Calculated properties

otavite (CdCO3) in R-3c
functional: PET-MAD, Reuss's bound at 300 K, on a structure that the potential relaxed and DFT didn't
K0: 93 GPa
expt.: bulk modulus 97 GPa (calcite structure, powder, 300 K, high-pressure energy-dispersive XRD)